Simulation summary

Q: What does DFT (PBEsol) give for RhTi2N (R-3m)?
A: The E_f is -1.28 eV per atom.

Q: What does MACE-MPA-0 (machine-learned potential) give for Cd2CaCs2S4 (C2/m)?
A: The G_VRH is 13.64 GPa, the isotropic Young's modulus in the Voigt–Reuss–Hill (VRH) scheme is 34.39 GPa, the Poisson's ratio from the Hill-averaged bulk and shear moduli is 0.261, the polycrystalline longitudinal sound velocity is 3.239 km/s, the aggregate shear-wave velocity V_S is 1.843 km/s and the Debye temperature from elastic wave velocities is 195.7 K.

Q: What does r2SCAN meta-GGA give for ordered Cs0.75Rb0.25Br (Cmmm)?
A: The unit cell dimension a is 10.23 Å, the unit-cell parameter b is 14.45 Å, the c-axis lattice parameter is 5.103 Å, the mass density is 3.541 g/cm³ and the ⟨d_NN⟩ is 3.575 Å.

Task: estimate the OFR2 result for Rb2TaSI5 (I4mm).
Answer: theoretical band gap 0.86 eV

Task: estimate the DFT (PBEsol) result for IrBaO2 (Cmcm).
Answer: DOS near E_F (about ±0.2 eV) 0.389 states/eV per atom

Task: estimate the r2SCAN meta-GGA result for La2Ni3Ge (P-6m2) (-0.5% biaxial strain in the (0001) plane).
Answer: DOS near E_F (about ±0.2 eV) 0.660 states/eV per atom, energy difference ΔE with respect to the unstrained lattice 0.539 meV atom⁻¹ and half-trace of the in-plane stress tensor (compression negative) -0.909 GPa

Task: estimate the AM05 result for Ca3NSb (Pm-3m).
Answer: cell volume per atom 22.3 Å³ per atom
When it is measured, the volume is 22.87 Å³/atom (diffraction).

Q: What does HSE06+D3 give for HgB2C8N8 (P-3m1)?
A: The unit cell dimension a is 7.833 Å, the c-axis lattice parameter is 5.958 Å, the mass density is 2.257 g/cm³, the ⟨d_NN⟩ is 1.259 Å, the minimum first-shell distance around N is 1.149 Å and the longest N–neighbour distance in the first coordination sphere is 1.153 Å.
When HgB2C8N8 (P-3m1) is measured, a = 7.817, c = 6.017 Å.

Q: What does PBEsol+D3 give for LiF (P6_3/mmc)?
A: The cell volume per atom is 9.3 Å³ per atom.
Experimentally, LiF (Fm-3m) has a volume of 8.17 Å³/atom (diffraction).

Task: estimate the DFT-LDA result for AgY2Cd (Fm-3m) (remark: without LO-TO splitting).
Answer: ω_max(Γ) 149 cm-1

Q: What does DFT-LDA give for Pb2ScNaO6 (R3) (remark: doubtful: it includes the strain energy of another functional's geometry)?
A: The E_f is -1.99 eV per atom.

Task: estimate the DFT (PBEsol) result for W2Pb3N6 (I4/mmm).
Answer: DOS near E_F (about ±0.4 eV) 0.110 states/eV per atom, C11 153.6 GPa, C12 162.2 GPa, C13 57.25 GPa, C33 131.3 GPa and C44 14.75 GPa

Task: estimate the r2SCAN meta-GGA result for Cu2ScBaGe2 (P-3m1) (on the lattice of BaYCu2Ge2).
Answer: DOS near E_F (about ±0.2 eV) 0.402 states/eV per atom, direction-averaged Drude plasma frequency 3.114 eV, ab-plane unscreened plasma frequency 3.389 eV, free-carrier plasma energy in the c direction 2.473 eV, ⟨ρλ⟩ (orientational average) 24.77 10⁻¹⁶ Ω m² and ρλ figure of merit for basal-plane transport 22.16 10⁻¹⁶ Ω m²

Q: What does PET-OMat-S (machine-learned potential) give for ZnMg2O3 (Immm)?
A: The average lattice thermal conductivity at 300 K is 12.62 W m-1 K-1 and the isotopically pure lattice thermal conductivity κ_pure at 300 K, averaged over x, y and z is 12.87 W m-1 K-1.

Q: What does HSE06 hybrid DFT give for SnGaPd (F-43m)?
A: The cell volume per atom is 20.0 Å³ per atom.

Q: What does DFT (PBEsol) give for GaAuNi2 (Cmmm)?
A: The lowest ω_opt(Γ) (< 0 if imaginary) is 38.37 cm-1.